Simulation summary

NaNbO3 (R3c) by HSE06@PBE -> computed smallest direct gap 4.634 eV; vs expt.: NaNbO3 (Pbcm): smallest direct gap 4.45 eV (295 K, spectroscopic ellipsometry)
rhombohedral ZnSiSb₂ (R3m), Zn-site Ga, 1-in-7 replacement by optB88-vdW -> density of states within about 0.4 eV of the Fermi level 0.216 states/eV per atom
monoclinic Pd₂Se₃S (Pc), Se-site As (site 2 of 3), 8.33% As-doped by rev-vdW-DF2 -> lattice constant a 6.159 Å, lattice constant b 6.127 Å, lattice constant c 6.152 Å, mean distance from the doped site to its 3 nearest neighbours 2.500 Å, change in volume per atom -7.087 %
trigonal LiTa₂S₄ (P3̄m1), atomically thin sheet, 1L nanosheet by DFT (LDA) (remark: doubtful: it includes the strain energy of another functional's geometry) -> formation energy -1.37 eV/atom
Mg2CdZnO4 (Amm2) by DFT-r2SCAN (remark: without LO-TO splitting) -> highest zone-center phonon frequency 604 cm-1
trigonal Ca₂NCl (P3̄m1), (112̄0) face, 5.4 Å thick by PET-MAD-S 1.6+D3(BJ) (machine-learned potential) -> surface energy 1.18 J/m2
wurtzite BN, (112̄0) face, 7.7 Å thick by DFT-PBEsol -> ionization energy 6.68 eV
Pt₂GeSi, (001)-oriented film, ~7 Å thick, indexed on the ordered crystal's axes by AM05 -> work function 4.70 eV